Simulation summary

[vdW-DF2] Nb3Au2 (I4/mmm): density of states within about 0.2 eV of the Fermi energy = 0.712 states/eV per atom
[HSE06+D3] Cl6 Ga1 Sc1 (No. 5): avg. NN distance at the Sc site (6 neighbors) = 2.490 Å
[GGA-PBEsol] Fe1 P2 Pd1 Sr1 (No. 22), with the lattice vectors of SrPdFeAs2: mean nearest-neighbour distance = 2.569 Å, avg. NN distance at the P site (4 neighbors) = 2.371 Å
[MACE-MPA-0 (machine-learned potential)] Ba1 Cu1 O1 S1 (No. 47), +1.5% strain applied along the [001] axis: E_strain = 0.786 meV/atom, uniaxial normal stress (compression negative) = 0.803 GPa
[OFR2] 4H-silicon carbide (No. 186), initial space group P63mc: V/N = 10 Å³/atom; vs experiment: SiC (R3m): volume = 10.36 Å³/atom (diffraction)
[DFT-LDA] Mo3 Se6 Ta1 Te2 (No. 187) (remark: doubtful: it includes the strain energy of another functional's geometry): formation energy = -0.6 eV atom⁻¹
[r²SCAN] La4 Se3 Sn1 (No. 139): formation energy = -2.0 eV atom⁻¹
[LAK] MnP-type iridium monosilicide (No. 62), +3% strain applied along the [010] axis: calculated band-gap energy = 0.0 eV
[MACE-MPA-0 (machine-learned potential)] In5 N4 Sb1 (No. 160): bulk elastic modulus = 52 GPa
[rVV10] O (P41212), at 6 GPa: highest spin moment of any atom = 0.633 Bohr magnetons
[HSE] C2 Nb1 Si1 (No. 160): density of states within about 0.2 eV of the Fermi energy = 0.337 states/eV per atom, average electron speed at the Fermi level = 4.230 10⁵ m/s
[GGA-PBEsol] Ga1 O3 Sc1 (No. 167): hole effective mass mh* harmonically averaged over directions = 1.117 m0
[GGA-PBEsol] F6 Rb1 Ru1 Tl1 (No. 216): V/N = 17 Å³/atom
[r²SCAN+SOC] Pt6GaGe (I-42m), +1.6% biaxial strain in the (001) plane, other dimensions held: density of states within about 0.2 eV of the Fermi energy = 0.556 states/eV per atom
[MACE-MPA-0 (machine-learned potential)] Cr1 Nb2 V1 (No. 123): V/N = 15 Å³/atom
[GGA-PBEsol] Hf1 Sc3 Zn8 (No. 156): V/N = 16 Å³/atom
[rev-vdW-DF2] 1T-vanadium ditelluride (No. 164), (0001) plane strained biaxially by +3%, remaining dimensions unchanged: density of states within about 0.2 eV of the Fermi energy = 0.885 states/eV per atom, average electron speed at the Fermi level = 1.930 10⁵ m/s, spin polarization around the Fermi energy = 62.21 %, highest spin moment of any atom = 1.237 Bohr magnetons, mL (most magnetic element) = -0.025 Bohr magnetons, E_strain = 9.611 meV/atom
[GGA-PBEsol] Bi4SeTe5 (Imm2): V/N = 32 Å³/atom
[DFT-LDA] C4H5NO4S (P-1): calculated band-gap energy = 3.6 eV
[GGA-PBEsol] Cr1 Fe4 Rh1 (No. 216), ε_biax = +0.75% in the (001) plane (remark: doubtful): total magnetic moment per atom = 0.9 μB per atom
[PBE0@PBE] Al1 Ga2 P3 (No. 8): calculated smallest valence-to-conduction band gap at the same k-point = 2.943 eV
[HSE] Co2FeAl (Fm-3m), +0.8% biaxial strain in the (110) plane: density of states within about 0.2 eV of the Fermi energy = 0.226 states/eV per atom, spin polarization around the Fermi energy = 21.82 %, highest spin moment of any atom = 3.161 Bohr magnetons; vs experiment: CoFe0.5Al0.5 (Pm-3m): ordered moment = 2.68 μB (film, 10 nm, for Fe, 300 K, XMCD sum rules)
[mBEEF] La1 Mn4 Si4 Y1 (No. 65): density of states within about 0.2 eV of the Fermi energy = 0.586 states/eV per atom, spin polarization around the Fermi energy = -40.61 %, highest spin moment of any atom = 2.512 Bohr magnetons
[HSE12] Fe2Pd (P-3m1): density of states within about 0.2 eV of the Fermi energy = 0.333 states/eV per atom, spin polarization around the Fermi energy = -25.77 %, highest spin moment of any atom = 3.513 Bohr magnetons
[r²SCAN+D3(BJ)] Br2 O6 Sb4 Sr1 (No. 139), ε_biax = +1.5% in the (001) plane: V/N = 18 Å³/atom
[PBEsol+D3(BJ)] Se (selenium) (No. 15): calculated band-gap energy = 0.8 eV; vs experiment: Se (P3121): band gap = 1.86 eV
[GGA-PBEsol] Heusler TiRu2Ga (Fm-3m): density of states within about 0.2 eV of the Fermi energy = 0.874 states/eV per atom, average electron speed at the Fermi level = 3.370 10⁵ m/s, GH = 98.01 GPa, Hill Young's modulus EH = 258.3 GPa, elastic tensor component C11 = 342.1 GPa, elastic tensor component C12 = 182.8 GPa
[PBEsol+SOC] Co6 Fe1 Hf2 (No. 12): density of states within about 0.2 eV of the Fermi energy = 1.350 states/eV per atom, highest spin moment of any atom = 1.886 Bohr magnetons, maximum absolute site-resolved orbital moment m_orb = 0.073 Bohr magnetons
[HSE] Au2 Ca1 Sn2 Y1 (No. 164): V/N = 24 Å³/atom
[HSE] Ba1 Hf1 S4 Sr1 (No. 65): relative energy vs. I4mm ordering = 0.178 meV/atom
[r²SCAN] luzonite Cu3AsS4, at 6 gigapascals: a-axis lattice constant = 5.149 Å, c-axis lattice parameter = 10.26 Å, D_calc = 4.810 g/cm3, mean nearest-neighbour distance = 2.222 Å, shortest center-to-vertex distance in the S coordination polyhedron = 2.217 Å, first-shell S bond distance (max.) = 2.247 Å; vs experiment: Cu3AsS4 (I-42m) at ambient pressure: a = 5.289 Å; Cu3AsS4 (luzonite, I-42m) at ambient pressure: density = 4.4 g/cm³
[WC] Rb2SnCl4 (C2/m): formation energy = -1.7 eV atom⁻¹